Calculated properties

HfAlGe [Cmcm, no. 63], (001)-plane biaxial strain: +0.75%
functional: r2SCAN meta-GGA
volume per atom: 17.8 Å³/atom

NiAs-type IrSn, (11-20)-plane biaxial strain: +0.75%
functional: HSE06 hybrid DFT
mean density of states in a window of roughly ±0.2 eV centred on E_F: 0.285 states/eV per atom
average v_F: 10.29 10⁵ m/s
E(ε) − E(0): 1.261 meV per atom
direction-averaged in-plane stress σ_ip (positive for tension): 1.487 GPa

Br [I4/mmm]
functional: vdW-DF3-opt1
volume per atom: 27.8 Å³/atom
experimental value: Br (Cmce): volume = 32.57 Å³/atom (123 K, diffraction)

TlZnI3 [C2/m, no. 12]
functional: DFT-LDA
hole effective mass (harmonic mean over directions): 0.570 m_0
median optical transition energy: 4.963 eV

Al2NbB4 [Immm, no. 71]
functional: PET-MAD-S 1.6 (machine-learned potential)
B_0: 202 GPa

ZrSe2 [P6_3mc, no. 186]
functional: r2SCAN+D3(BJ)
volume per atom: 25.9 Å³/atom

B5AlP5As [P3m1, no. 156]
functional: PET-OMAD-S (machine-learned potential)
elastic constant C44: 77.77 GPa
Poisson's ratio (Hill): 0.217
empirically estimated Vickers hardness: 14.14 GPa
aggregate compressional wave velocity V_P: 8.889 km s⁻¹
S-wave velocity of the polycrystalline material: 5.343 km s⁻¹
Debye temperature from elastic constants: 746.1 K

karelianite (V2O3), at 6 GPa
functional: r2SCAN meta-GGA
a: 4.937 Å
lattice constant c: 13.95 Å
density ρ: 5.072 g/cm3
average distance from each atom to its closest neighbor: 1.956 Å
minimum first-shell distance around O: 1.956 Å
longest O bond length in the first coordination shell: 2.054 Å
experimental value: V2O3 (corundum, R-3c) at ambient pressure: a = 4.952, c = 14.005 Å (298 K), density = 4.87 g/cm³ (given as specific gravity)